DFT results

Q: What does HSE06@PBE give for GaN in P6$_{3}$/mmc (at 1.5 gigapascals)?
A: The theoretical E$_{g}$ (direct) is 2.726 eV.
In experiments on GaN (wurtzite, P63mc) at ambient pressure, the band gap is 3.44 eV (300 K).

Task: estimate the hybrid DFT (HSE06) result for Cs$_{2}$CuInBr$_{6}$ in I4/mmm.
Answer: theoretical E$_{g}$ (direct) 1.928 eV

Q: What does CHGNet 0.3.0 (machine-learned potential) give for NiAs-type MoN (under biaxial strain of -0.75% in the (11$\bar{2}$0) plane)?
A: The cell volume per atom is 10.2 Å3/atom.
As measured, unstrained MoN (P63mc) has a volume of 10.01 Å³/atom (diffraction).

Q: What does DFT (PBEsol) give for InScZnO$_{4}$ in R3m?
A: The heat of formation is -2.25 eV/atom.

Q: What does DFT (r2SCAN) give for a sheet of Mo3S4Se2 (remark: doubtful)?
A: The EA is 4.56 eV.

Task: estimate the DFT (PBEsol) result for WNbC in P3m1 (on the lattice of TaNbC) (remark: doubtful).
Answer: free-carrier plasma energy in the c direction 5.822 eV

Task: estimate the WC result for MnCdB$_{4}$H$_{16}$ in Cmm2.
Answer: net spin moment 0.23 μ_B/atom

Task: estimate the DFT (r2SCAN) result for W3MoGeSi7 in Cm (-1.2% biaxial strain in the (001) plane).
Answer: cell volume per atom 13.4 Å3/atom

Q: What does DFT (PBE) give for SrNiOTe in Cmcm (at 4 GPa)?
A: The cell volume per atom is 20.6 Å3/atom.

Task: estimate the DFT (PBEsol) result for zinc-blende GaP in F-43m.
Answer: electron effective mass m* 0.31 m₀
Experiment gives it an electron mass of 0.35 m_e (298 K).

Task: estimate the DFT (PBE) result for tetragonal zircon BiVO4 in I41/amd (-2.4% uniaxial strain along [110]).
Answer: lattice parameter a 7.379 Å, lattice parameter c 6.491 Å, theoretical density 6.093 g/cm³, average distance from each atom to its closest neighbor 1.843 Å, shortest bond length from V to its first coordination sphere 1.729 Å and longest V bond length in the first coordination shell 1.729 Å
In experiments on unstrained BiVO4 (I41/amd), a = 7.305, c = 6.463 Å (300 K, synchrotron powder XRD). In experiments on unstrained BiVO4 (dreyerite, I41/amd), the density is 6.25 g/cm³ (X-ray).

Q: What does DFT (r2SCAN) give for HInO$_{2}$ in Pmn2$_{1}$?
A: The static dielectric constant is 10.3.

Q: What does PET-OMat-S (machine-learned potential) give for ordered InP$_{0.5}$As$_{0.25}$Sb$_{0.25}$ in C2?
A: The polycrystalline longitudinal sound velocity is 4.016 km/s, the aggregate shear-wave velocity V$_{S}$ is 2.216 km/s and the Θ$_{D}$ (elastic) is 237.7 K.

Task: estimate the DFT (r2SCAN) result for 2H-SnS$_{2}$ in P$\bar{3}$m1.
Answer: theoretical band gap 1.53 eV
In the lab, it shows a band gap of 2.3 eV (hexagonal).

Q: What does DFT-LDA give for MnSe in Pmc2$_{1}$ (-1% strain applied along the [100] axis)?
A: The longest Se bond length in the first coordination shell is 2.415 Å and the ⟨ε$_{⊥}$⟩ is 0.370 %.

Task: estimate the PET-OMat-S (machine-learned potential) result for ZnGeO$_{3}$ in C2/c (uniaxial [001] strain of +3.6%, laterally clamped).
Answer: strain energy E$_{s}$ 7.027 meV atom⁻¹ and applied uniaxial stress (σ > 0 for tension) 5.002 GPa

Task: estimate the rSCAN result for MgHfOs$_{2}$C$_{4}$ in P4mm (remark: doubtful: it includes the strain energy of another functional's geometry).
Answer: heat of formation 0.33 eV/atom

Q: What does optB86b-vdW give for KCu$_{3}$VS$_{4}$ in P$\bar{4}$3m?
A: The net spin moment is 0.11 μ_B/atom.

Task: estimate the DFT (r2SCAN) result for CoNi$_{4}$Si$_{10}$ in R$\bar{3}$m (remark: doubtful: it includes the strain energy of another functional's geometry).
Answer: heat of formation -0.38 eV/atom

Task: estimate the DFT (r2SCAN) result for MnFeCoNi$_{5}$ in Pmm2.
Answer: net spin moment 1.42 μ_B/atom

Q: What does GFN1-xTB (tight binding) give for CoSi in F$\bar{4}$3m?
A: The relative energy E$_{rel}$ (reference: P213 structure) is 491.4 meV atom⁻¹.

Task: estimate the DFT (PBEsol) result for Fe$_{3}$CoPd$_{3}$ in Cm (lattice parameters set to Fe$_{3}$CoNi$_{3}$ values).
Answer: theoretical band gap 0.00 eV

Q: What does PET-MAD-S 1.6 (machine-learned potential) give for TiWCr$_{2}$C$_{2}$ in P4mm (+1.5% strain applied along the [110] axis)?
A: The cell volume per atom is 10.9 Å3/atom.

Task: estimate the DFT (PBEsol) result for ordered AgTa$_{0.5}$Nb$_{0.5}$O$_{3}$ in R3 (under biaxial strain of +1.2% in the (0001) plane).
Answer: theoretical band gap 1.75 eV